Computed values

| Formula | Space group | System | Method | Result | lab value |
|---|---|---|---|---|---|
| BaLa2MgS5 | I4/mcm | +2% uniaxial strain along [110] | DFT (r2SCAN) | harmonic average of the effective mass of holes over crystal directions 0.758 m0; strain energy per atom 2.584 meV/atom; σ (uniaxial, tension positive) 1.697 GPa | - |
| Cu₄ScInAl₂S₄Se₄ | C2 | +1% (100) biaxial strain | DFT (PBEsol) | computed band-gap energy 0.87 eV | - |
| double perovskite Sr₂AlTaO₆ | Fm-3m | -1% [110] uniaxial strain | TPSSh | computed minimum direct band gap 4.531 eV; median optical excitation energy 10.41 eV | - |
| Fr₂ZrH₆ | P-3m1 | - | PET-MAD-S 1.6+D3(BJ) (machine-learned potential) | Voigt–Reuss–Hill shear modulus 8.23 GPa; Young's modulus E in the Hill approximation 20.94 GPa; elastic stiffness constant C11 32.19 GPa; elastic stiffness constant C12 10.92 GPa; elastic stiffness constant C13 12.02 GPa; elastic stiffness constant C33 14.82 GPa | - |
| SrCu₂O₂ | I4₁/amd | +2.25% uniaxial deformation along [110], cell otherwise fixed | DFT (r2SCAN) | computed minimum direct band gap 2.113 eV | unstrained SrCu2O2 (I41/amd): band gap 3.3 eV (298 K) |
| Rh₃Pd | Imm2 | - | DFT (PBEsol) | atomic volume 13.8 Å³/atom | - |
| MgLi₂SiS₄ | P1 | - | DFT (PBEsol) | median optical excitation energy 6.570 eV; energy relative to the ordered I-42m structure 92.04 meV/atom | - |
| Mg₂Hf₂SbAs | Cmcm | -1% (001) biaxial strain | hybrid DFT (HSE06) | atomic volume 21.3 Å³/atom | - |
| TiSHCl | R3m | - | DFT-LDA | harmonic average of the effective mass of holes over crystal directions 1.239 m0 | - |
| Ti₄GaC₂O | P-6m2 | - | OFR2 | average DOS within approximately ±0.2 eV of the Fermi level 0.373 states/eV per atom | - |
| Cu2ZnTiS2Se2 | Fmm2 | - | DFT-LDA | atomic volume 19.6 Å³/atom | - |
| CdS | R3m | +3% [1-100] uniaxial strain | sX-LDA | computed minimum direct band gap 1.659 eV | unstrained CdS (P63mc): band gap 2.42 eV |
| VCo3 | P63/mmc | -2% biaxial strain in the (10-10) plane | HISS | computed band-gap energy 0.00 eV | - |
| BaCrFeP₂O₈ | R3 | - | DFT (PBEsol) | enthalpy of formation -2.23 eV per atom | - |
| Cu8Al | I4/mmm | - | DFT (r2SCAN) | elastic stiffness constant C33 190.6 GPa; elastic stiffness constant C44 92.81 GPa; isotropic Poisson ratio (VRH) 0.346; longitudinal acoustic velocity (polycrystalline average) 5.222 km s⁻¹; vt (polycrystal) 2.536 km s⁻¹; Debye temperature ΘD from the average sound velocity 373.5 K | - |
| Sc₂MnCuGa₄ | Amm2 | - | PBEsol+SOC | net magnetization 0.30 μ_B/atom | - |